DFT results

Ta2CO in P4/mmm | M06-SX | computed band-gap energy 0.00 eV
FMgNSr in R3m | HSEsol | computed band-gap energy 2.33 eV
ZrTiSi (zirconium titanium silicide) in I4/mmm | HISS | computed band-gap energy 0.00 eV
Cr in Pm-3n | HISS | computed band-gap energy 0.00 eV; vs lab value: Cr (bcc, Im-3m): band gap = 0 eV (a metal, no gap)
AsBa$_{3}$H$_{3}$Mg$_{3}$Sb$_{2}$ in R3 | LAK | computed band-gap energy 2.22 eV
intermetallic WRuRhPt in Pmmm | HSEsol | computed band-gap energy 0.00 eV
intermetallic Pd$_{2}$AuCu$_{3}$ in P4/mmm | HSE06 | computed band-gap energy 0.00 eV
TiW2NbC2 in Pm | HSE06 | computed band-gap energy 0.00 eV
KNaMg$_{2}$P$_{2}$ (potassium sodium magnesium phosphide) in P4mm | BEEF-vdW | computed band-gap energy 1.45 eV
Br$_{2}$F$_{4}$GeRb$_{2}$ in I4/mmm, +2.25% biaxial strain parallel to (100), zero out-of-plane strain | B3PW91 | computed band-gap energy 5.65 eV
SrMgS$_{4}$ (strontium magnesium sulfide) in I222 | r2SCAN+D3(BJ)-ATM | computed band-gap energy 2.06 eV
intermetallic Ca$_{2}$RhPdZn in Cm | HSEsol | computed band-gap energy 0.00 eV
CsTlY$_{2}$Se$_{4}$ (cesium thallium yttrium selenide) in P-6m2 | PBEsol | computed band-gap energy 1.35 eV
beta-HgS in F-43m | HSE06 | computed band-gap energy 0.46 eV; vs lab value: HgS (F-43m): optical gap = 0.54 eV (film, absorption edge from transmission and reflection)
As$_{2}$B$_{5}$Bi$_{2}$Sb in R3m, +2% biaxial strain parallel to (0001), zero out-of-plane strain | HSE06 | computed band-gap energy 0.82 eV
LaTaO4 in I41/a | HSE06 | computed band-gap energy 6.41 eV
Sn3GeO8 in P-4m2, at 10 GPa | HSE06 | computed band-gap energy 3.32 eV
D03 triiron silicide | r2SCAN+SOC | computed band-gap energy 0.00 eV; vs lab value: band gap = 0 eV (metallic, no gap)
S$_{5}$Sc$_{8}$Se$_{7}$ in C2 | r2SCAN0 | computed band-gap energy 2.34 eV
Cd$_{2}$Zn$_{3}$O$_{5}$ (cadmium zinc oxide) in Imm2 | SOGGA | computed band-gap energy 0.00 eV; vs lab value: Cd0.4Zn0.6O (alloy, wurtzite, P63mc): optical gap = 2.95 eV (direct, electrodeposited polycrystalline film, optical transmission)
BaSO3 in P21/m, on the lattice of BaSeO3 | rev-vdW-DF2 | computed band-gap energy 4.39 eV
La$_{6}$BiO$_{12}$ (lanthanum bismuth oxide) in R-3 | BEEF-vdW | computed band-gap energy 0.00 eV
SbTe5 in P2/m, +3% biaxial strain in the (001) plane, other dimensions held | LDA | computed band-gap energy 0.00 eV
intermetallic LaAuCo$_{2}$ in R3m | r2SCAN | computed band-gap energy 0.00 eV